DFT results

LaZrCo2Ga2 (space group P-3m1) by PBEsol → volume per atom 18 Å³/atom
MgCdPt2O6 (space group R3), on the lattice of MgZnPt2O6 by r2SCANh → calculated bandgap 2.2 eV
Sc3InS6 (space group R3) by r2SCAN → static relative permittivity 21
orthorhombic Mg5Pt3 (space group Cmmm, orthorhombic) by r2SCAN → calculated bandgap 0.0 eV
orthorhombic ScInN2 (space group Pmma, orthorhombic) by SCAN+rVV10 → formation enthalpy -1.1 eV per atom
tetragonal Ag4Au2TaNbS8 (space group P-4m2, tetragonal) by r2SCAN → volume per atom 27 Å³/atom
hexagonal Zr6GaZn (space group P-6m2, hexagonal) by PBEsol → near-Fermi-level density of states (DOS, window half-width ≈ 0.2 eV) 1.040 states/eV per atom, G_VRH 40.37 GPa, modulus of elasticity (Hill average) 107.4 GPa, stiffness matrix element C11 153.4 GPa, stiffness matrix element C12 91.91 GPa, stiffness matrix element C13 71.10 GPa
monoclinic Y2ScRh3Ni6 (space group C2/m, monoclinic) by GAM → volume per atom 15 Å³/atom
cubic PdTl2F6 (space group Fm-3m, cubic), -0.75% uniaxial strain along [110] by LDA → volume per atom 15 Å³/atom
monoclinic Ag2B2Te3Se (space group C2, monoclinic) by PBEsol → hole conductivity effective mass (directional harmonic mean) 0.189 m_e, G_VRH 23.53 GPa, modulus of elasticity (Hill average) 62.64 GPa, maximum phonon frequency at Γ (simulation cell) 556.4 1/cm, Hill-averaged Poisson ratio 0.331, aggregate compressional wave velocity VP 3.758 km/s
orthorhombic NbPt (space group Pmma, orthorhombic) by r2SCAN → lattice parameter along the a axis 4.625 Å, length of lattice vector b 2.788 Å, lattice parameter c 5.034 Å, crystallographic density Dx 14.74 g/cc, mean nearest-neighbour (NN) spacing 2.788 Å
monoclinic Cs2KRbAu2P2 (space group Pm, monoclinic) by r2SCAN (remark: doubtful) → average high-frequency dielectric constant 6.107, directionally averaged long-wavelength refractive index 2.471
rhombohedral Pt4S7Te (space group R3m, rhombohedral) by r2SCAN (remark: doubtful) → hole conductivity effective mass (directional harmonic mean) 1.231 m_e
hexagonal Ca4Nb2O9 (space group P6_3/m, hexagonal) by HSE06 → calculated bandgap 5.6 eV
tetragonal YZr2N3 (space group I4/mmm, tetragonal) by PBEsol → resistivity ρ at 300 K 18 μΩ cm
cubic Mn2CoIn (space group F-43m, cubic), -0.5% biaxial strain in the (111) plane by PBEsol+DMFT (remark: not the ground state) → long-time d-shell moment in the paramagnet (maximum over sites) 3.575 Bohr magnetons, largest instantaneous d-shell magnetic moment 3.729 Bohr magnetons
trigonal SrCu2S2 (space group P-3m1, trigonal) by r2SCAN (remark: without LO-TO splitting) → top zone-centre optical mode 305 1/cm
trigonal SrZnCdF6 (space group P312, trigonal), +1% biaxial strain in the (0001) plane by PBEsol → static relative permittivity 8
rhombohedral Ga3AlP3Sb (space group R3m, rhombohedral) by HSE06 → calculated bandgap 1.2 eV
monoclinic Rb2CuAgZn2Se4 (space group C2/m, monoclinic), -1.6% uniaxial strain along [100] by PBEsol → wavenumber of the lowest-lying optical phonon at the Brillouin zone centre (negative if imaginary) 14.86 1/cm, average high-frequency dielectric constant 5.861, directionally averaged long-wavelength refractive index 2.421
cubic diamond (C), -2.4% biaxial strain in the (110) plane by r2SCAN (remark: without LO-TO splitting) → top zone-centre optical mode 1415 1/cm; vs observed: unstrained C (diamond, Fd-3m): highest zone-centre phonon = 1332 cm⁻¹ (single crystal, Raman)
monoclinic Y2AlSi2 (space group C2/m, monoclinic) by AM05 → volume per atom 20 Å³/atom; vs observed: Y2AlSi2 (Immm): volume = 20.17 Å³/atom (diffraction)
Ta4CoSi (space group I422) by PBEsol → incompressibility 233 GPa
Rb3CuI2 (space group Immm), +1.5% biaxial strain in the (001) plane, other dimensions held by HSE06 (remark: without LO-TO splitting) → top zone-centre optical mode 68 1/cm
Cd6Se4TeS (space group Cm) by PBE0-1/3 → calculated bandgap 2.3 eV
trigonal TaPtS3Se (space group P3m1, trigonal) by r2SCAN+SOC → calculated bandgap 0.0 eV
orthorhombic TiCu2 (space group Cmcm, orthorhombic) by HSE06 → volume per atom 13 Å³/atom
rhombohedral InGa4P4Sb (space group R3m, rhombohedral) by PBEsol → volume per atom 23 Å³/atom
tetragonal W2TaMo3 (space group P4mm, tetragonal) by PBEsol → basal-plane ρλ 7.952 10⁻¹⁶ Ω m², ρ0 × λ (∥ c) 8.081 10⁻¹⁶ Ω m², Hill-averaged Poisson ratio 0.300, aggregate compressional wave velocity VP 5.585 km/s, polycrystalline shear wave velocity 2.986 km/s, ΘD (elastic) 395.8 K
PbBe4SSe4 (space group I-4m2) by DD-r2SCANH → calculated direct gap Eg,dir 1.798 eV
L10 AuCu (space group P4/mmm, tetragonal), -2.4% uniaxial strain along [001], other dimensions held by EAM (force field) (remark: without LO-TO splitting) → top zone-centre optical mode 207 1/cm
trigonal CsGeSbCl6 (space group P312, trigonal) by PBEsol → formation enthalpy -1.2 eV per atom